r²SCAN gives the (11-20) surface of CaSnO3 in R-3 (11.0 Å film) a VBM depth below vacuum of 6.53 eV. In the lab, CaSnO3 (Pnma) shows an ionisation energy of 8.305 eV (film, 12 nm, in situ UPS).
SG4 gives orthorhombic Li2H6SO3 in Amm2 a CBM effective mass of 0.44 mₑ.
DFT-LDA predicts that an oxygen atom occupying a nitrogen lattice site (O_N) (site 3 of 3) in monoclinic Ga2NAs in Pm (site fraction 1/6) (remark: doubtful: it includes the strain energy of another functional's geometry) has a substitutional energy of -2.42 eV.
r2SCAN+D4 gives a magnesium atom occupying a zinc lattice site (Mg_Zn) (site 1 of 3) in tetragonal CaZn11 in I4_1/amd (site fraction 1/22) a DOS near EF (about ±0.4 eV) of 0.187 states/eV per atom.
BLYP predicts that a film with its surfaces parallel to the (110) planes of Sn (around 8 angstroms thick, outermost tin swapped out for bismuth) has a theoretical electronic band gap of 0.00 eV.
r²SCAN gives S substituting for P (next to 1 Al and 3 Ga) in Ga2Al3N3P2 in R3m (1 in 8) a DOS near EF (about ±0.4 eV) of 0.077 states/eV per atom.
HSE predicts that neutral antisite potassium on the actinium sublattice (K_Ac) in tetragonal KAcCl4 in P4/mmm (24-site supercell, all Δμ = 0 relative to the elemental phases) (remark: doubtful: it includes the strain energy of another functional's geometry) has a formation energy of 9.93 eV.
GGA-PBEsol predicts that a neutral lead vacancy (V_Pb) (site 2 of 2) in orthorhombic Pb4CdS5 in Immm (30-site supercell, all Δμ = 0 relative to the elemental phases) has a formation energy of 2.19 eV.
SevenNet-l3i5 (machine-learned potential) gives trigonal ordered Mg0.25Cd0.5Zn0.25Se in P3m1 a Voigt–Reuss–Hill shear modulus of 16.03 GPa, a VRH Young's modulus of 43.19 GPa, a single-crystal elastic constant C11 of 68.88 GPa, a single-crystal elastic constant C12 of 37.92 GPa, a single-crystal elastic constant C13 of 32.58 GPa and a single-crystal elastic constant C33 of 80.17 GPa.
r²SCAN gives W4C3Si in P63/mmc a DOS near EF (about ±0.4 eV) of 0.552 states/eV per atom.
r²SCAN predicts that a vanadium atom occupying a tantalum lattice site in triclinic TaSnPtS6 in P1 (site fraction 1/4) (remark: doubtful: it includes the strain energy of another functional's geometry) has a substitutional energy of -0.90 eV.
PET-OMat-S (machine-learned potential) predicts that a tetragonal Hf3Ru2Ir(110) slab in P4/mmm (t_film = 9.2 Å) has a surface energy of 1.81 J/m^2.
HSE gives TlSe-type In0.5Ga0.5Te a theoretical widest gap in the density of states around EF of 0.311 eV and a theoretical highest occupied to lowest unoccupied eigenvalue gap of 0.311 eV.
rVV10 predicts that Zr2Sn3S3Se7 in Cm has a DOS near EF (about ±0.4 eV) of 0.274 states/eV per atom.
PET-OMat-S (machine-learned potential) predicts that rhombohedral SrMg2V2O8 in R3m has a V/N of 13.0 Å³/atom.
HSE predicts that a monoclinic Mn2Fe(100) slab in C2/m (t_film = 4.3 Å) (remark: doubtful: it includes the strain energy of another functional's geometry) has a surface energy of 3.47 J/m^2.
r²SCAN gives orthorhombic IrCu in Fddd a DOS near EF (about ±0.4 eV) of 0.880 states/eV per atom, a Voigt–Reuss–Hill shear modulus of 91.72 GPa, a VRH Young's modulus of 246.4 GPa, a ν_VRH of 0.343, an isotropic aggregate VP of 4.846 km s⁻¹ and a vt (polycrystal) of 2.368 km s⁻¹.
r²SCAN gives a germanium atom occupying an aluminum lattice site (Ge_Al) in rhombohedral MgAu4Zn2Al in R-3m (site fraction 1/4) a lattice parameter along the a axis of 4.520 Å, a length of lattice vector c of 22.13 Å, an average bond length at the dopant site (8 nearest neighbors) of 2.819 Å and a per-atom volume change ΔV/V0 of 1.050 %.
r²SCAN gives a monoclinic Mg2PdAu8(001) slab in C2/m (t_film = 6.2 Å) an electron work function of 4.80 eV.
PET-OMat-S (machine-learned potential) predicts that the (001) surface of Hf2CrN3 in I4/mmm (19.7 Å film) has a surface energy of 0.80 J/m^2.
HSE gives the (110) surface of YTi2Co3 in P4/mmm (6.3 Å film) an electron work function of 3.76 eV.
r²SCAN gives a nitrogen atom occupying a sulfur lattice site (N_S) in laurite (RuS2) (site fraction 1/16) a lattice parameter along the a axis of 5.589 Å, an average bond length at the dopant site (4 nearest neighbors) of 2.182 Å and a per-atom volume change ΔV/V0 of -2.213 %.
GGA-PBEsol gives TiPt3 in I4/mmm a V/N of 14.9 Å³/atom. When TiPt3 (P-3m1) is measured, the volume is 14.61 Å³/atom (diffraction).
HSE06+D3(BJ) gives a selenium atom occupying an oxygen lattice site (Se_O) (2-fold site) in orthorhombic CuSiO3 in Pmma (site fraction 1/18) (remark: not the ground state; doubtful: it includes the strain energy of another functional's geometry) a substitutional energy of 4.10 eV.
r²SCAN gives K substituting for Li (site 2 of 2) in hexagonal LiO in P63/mmc (1 in 16) (remark: doubtful) a substitutional energy of 4.08 eV.
GGA-PBEsol predicts that Hf7ZrC3N5 in P3m1 has a formation energy of -1.45 eV atom⁻¹.
GGA-PBEsol predicts that orthorhombic Y2PdCuAl4 in Amm2 has a Debye temperature derived from elastic moduli of 425.3 K.
DFT-LDA gives a film with its surfaces parallel to the (0001) planes of Zr3In (thickness: approx. 10 Å) an electron work function of 4.30 eV.
GGA-PBEsol predicts that a neutral Ge vacancy (next to 3 Co, 2 Ge and 6 Pd) in PdCoGe in P-62m (27-atom cell) (remark: not the ground state; doubtful) has a net spin magnetization integrated over the cell of 9.309 Bohr magnetons.
MS-PBEl predicts that a neutral Cu-on-Al antisite in Pt3CuAl2 in P4/mmm (24-atom cell, from the pure elements) (remark: doubtful: it includes the strain energy of another functional's geometry) has a formation energy of 1.23 eV.
HSE predicts that tetragonal CaGe3 in I4/mmm has a theoretical electronic band gap of 0.00 eV. As measured, it has a band gap of 0 eV (a metal, no gap).
r²SCAN gives In2PAs in Pmc21 a V/N of 27.1 Å³/atom.